Simulation summary

Formula; Space group; Case; Functional; Remark; Result; measured
rhombohedral La2SbTe; R-3m; -; PBEsol; -; resistivity at 300 K 20.6 μΩ cm; -
tetragonal SrAlPt2Sn; I-4m2; -; LDA; -; volume 20.8 Å³ per atom; -
AsPO4; Cmcm; -; SevenNet-l3i5 (machine-learned potential); -; lowest optical phonon at the zone centre (negative if imaginary) 22.29 cm⁻¹; -
epsilon-Ti2N; -; -1.5% [110] uniaxial strain; HSE06; without LO-TO splitting; highest zone-center phonon frequency 672 cm⁻¹; -
cubic HfPtNiAl; F-43m; -; LDA; -; "density of states within about 0.2 eV of the Fermi level 0.613 states/eV per atom; mean Fermi velocity 4.459 10⁵ m/s"; -
orthorhombic Ba2SrSiCl2; Immm; -; r2SCAN+rVV10; without LO-TO splitting; highest zone-center phonon frequency 223 cm⁻¹; -
ε-Ag3Sn; Pmmn; +1% isotropic strain within the (001) plane; PBEsol; -; lowest optical phonon at the zone centre (negative if imaginary) 67.83 cm⁻¹; -
epsilon-InSe; P-6m2; +1% [11-20] uniaxial strain; HSE06+D3; -; "calculated smallest direct gap 1.142 eV; energy relative to the unstrained cell 0.542 meV/atom; uniaxial stress, positive in tension 0.581 GPa"; unstrained InSe (P-6m2): band gap = 1.31 eV (4 K, near-band-edge photoluminescence peak)
L21 ScCo2Sn; -; +3% isotropic strain within the (001) plane; r2SCAN; -; "density of states within about 0.2 eV of the Fermi level 0.636 states/eV per atom; mean Fermi velocity 3.208 10⁵ m/s; spin polarisation near the Fermi level -14.70 %; largest spin moment on one atom 0.978 μB; mean in-plane stress, positive in tension 6.792 GPa"; unstrained ScCo2Sn (Fm-3m): ordered moment = 0.55 μB (for Co, magnetization at 5 K)
rhombohedral Pb3SnO6; R-3; -; PBEsol; without LO-TO splitting; highest zone-center phonon frequency 636 cm⁻¹; -
ZnAs2; I4122; -; r2SCAN; -; formation energy -0.15 eV per atom; ZnAs2 (P21/c): formation enthalpy = -10 kcal/mol (298 K)
trigonal Pd2Fe7; P-31m; -; r2SCAN; -; calculated band gap 0.00 eV; -